With rev-vdW-DF2, we obtain for HfGeSiN4 (Cm) a computed band gap of 0.41 eV. With DFT (PBEsol), we obtain for ordered Ta0.25Nb0.75N (R-3m, no. 166) (3 GPa) a density of states within about 0.2 eV of the Fermi level of 0.434 states/eV per atom. Calculations on scandium niobate (P-4m2, no. 115) with GW (G0W0@PBE) yield a computed band gap of 3.02 eV. Measurements on ScNbO4 (monoclinic wolframite-type, P2/c) find a band gap of 4.8 eV (powder, UV-vis diffuse reflectance). With LAK, we obtain for cubic cesium lead bromide (under +1.5% shear between [001] and [110]) a mean electron effective mass of 0.26 electron masses.